C4H7BrINTe2 (Cc, monoclinic) by MS-B86bl (remark: doubtful: the result may owe much to the strain of another method's geometry) -> electron effective mass m* 4.92 m₀
AlB3P3As (Cm) by GFN1-xTB (tight binding) -> electron effective mass m* 0.11 m₀
YScFe2CGe2 (Cm, monoclinic) by PBEsol -> E_form -0.7 eV/atom
BaYPt4 (F-43m, cubic) by r2SCAN -> reflectance at 589 nm 59.62 %, refractive index at 589 nm 2.805, absorption index k at 589 nm 3.647, refractive index at 193 nm 1.809, absorption index k at 193 nm 1.705
Na5BiO5 (C2/m, monoclinic) by PBEsol -> calculated band gap 1.0 eV
CaPb2S3 (P-3m1, trigonal) by SevenNet-0 (machine-learned potential) -> E_form -1.1 eV/atom
CaLaPd2Si4 (Amm2, orthorhombic) by r2SCAN -> D_calc 5.452 g cm⁻³, mean nearest-neighbour distance 2.621 angstrom, unit-cell edge length a 4.127 angstrom, length of lattice vector b 4.295 angstrom, lattice parameter c 17.33 angstrom, average Pd-site bond length (5 nearest neighbors) 2.450 angstrom
hexagonal LiO (P6_3/mmc, hexagonal), [1-100] axis strained uniaxially by -1.5% by HSE06 -> V/N 8 Å³ per atom [lab value: unstrained LiO (P63/mmc): volume 8.47 Å³/atom (diffraction)]
Mn4Fe3Ni (P-4m2, tetragonal) by MEAM (force field) -> C44 67.95 GPa, Poisson's ratio (Hill) 0.357, longitudinal sound velocity v_l (polycrystalline) 5.298 km/s, aggregate shear-wave velocity V_S 2.496 km/s, Θ_D (elastic) 365.0 K
C10H6Se2 (P-1) by r2SCAN+rVV10 -> directionally averaged hole effective mass (harmonic mean) 2.030 m₀
Al4SiO4 (Cmc21) by r2SCANh -> threshold energy for strong absorption (10 per micrometer) 4.617 eV, reflectance at 589 nm 11.53 %, refractive index at 589 nm 2.028, absorption index k at 589 nm 0.000, refractive index at 193 nm 1.639, absorption index k at 193 nm 1.590
Zr2PtS6 (P-31m, trigonal), +2% equibiaxial strain in (0001) by LDA -> strain energy E_s 6.028 meV atom⁻¹, ⟨σ_∥⟩ (tension positive) 2.376 GPa, median of the optical transition energies 3.052 eV
C8H18N2O4 (C2/m, monoclinic), under 2 GPa by HSE06+D3(BJ) -> V/N 7 Å³ per atom [lab value: C8H18N2O4 (C2/m) at ambient pressure: volume 8.38 Å³/atom (298 K, diffraction)]
WRh2Co (Ama2, orthorhombic) by HSE12 (remark: doubtful) -> V/N 13 Å³ per atom
tetragonal BaTiO3 (P4mm, tetragonal) by PBEsol (remark: doubtful) -> longest Ti–X distance (X = first-shell neighbor) 2.186 angstrom
Au3Ni4In2 (C2/m), -1% biaxial strain in the (001) plane by HSE06 -> V/N 15 Å³ per atom
LuCo3CuC (P6/mmm, hexagonal), [0001] axis strained uniaxially by +1.6% by PET-OMat-S (machine-learned potential) -> V/N 12 Å³ per atom
MgHg4S5 (P63mc) by HSE06 -> D_calc 6.455 g cm⁻³, mean nearest-neighbour distance 2.532 angstrom, unit-cell edge length a 4.164 angstrom, lattice parameter c 33.82 angstrom
Hf6Ga2C (P4/mmm, tetragonal) by PET-OMat-S (machine-learned potential) -> E_form -0.4 eV/atom
CSe2 (Pbcn, orthorhombic), under 2 GPa by r2SCAN+D3(BJ) -> calculated band gap 1.7 eV
Sc4RhCu2In (R-3m, rhombohedral), under 4 GPa by PBEsol -> V/N 17 Å³ per atom
AgGaS2 (R-3m) by PBEsol -> V/N 20 Å³ per atom [lab value: AgGaS2 (I-42d): volume 21.15 Å³/atom (diffraction)]
PbZn4S3Te2 (I4/mmm, tetragonal), lattice fixed to that of PbCd4S3Te2 by WC -> density of states N(E) averaged over approximately E_F ± 0.2 eV 0.208 states/eV per atom
CsK2TlCl4 (P2/m, monoclinic) by PBEsol -> bulk modulus K 18 GPa
CaS2 (P-3m1, trigonal) by LDA (remark: doubtful: it includes the strain energy of another functional's geometry) -> energy difference ΔE with respect to the Pna21 phase 702.8 meV atom⁻¹
YPt3Ge (P4mm, tetragonal) by rev-vdW-DF2 -> bulk modulus K 127 GPa
triple perovskite Ba3NiNb2O9, -2.25% strain along the [11-20] axis, no transverse cell relaxation by r2SCAN -> largest atomic spin magnetic moment 1.679 μ_B, strain energy E_s 6.537 meV atom⁻¹, tension-positive uniaxial stress -6.583 GPa [lab value: unstrained Ba3NiNb2O9 (P-3m1): ordered moment 1.81 μB (for Ni, 2 K, neutron powder diffraction)]
C10H6Cl2AuI4N2 (P-1), -3% biaxial strain in the (001) plane by LDA -> density of states N(E) averaged over approximately E_F ± 0.4 eV 0.112 states/eV per atom
CaMgTi4O8 (Amm2) by BEEF-vdW -> density of states N(E) averaged over approximately E_F ± 0.4 eV 0.453 states/eV per atom
TaMn2Ga (P4/mmm, tetragonal), +1.2% equibiaxial strain in (001) by PET-OMat-S (machine-learned potential) -> V/N 14 Å³ per atom
Ba2AgSbO6 (I4/m, tetragonal), [001] axis strained uniaxially by -2.4% by PBEsol -> electron effective mass m* 1.97 m₀
RbZnCoH6 (P312, trigonal) by r2SCAN -> Θ_D (elastic) 347.5 K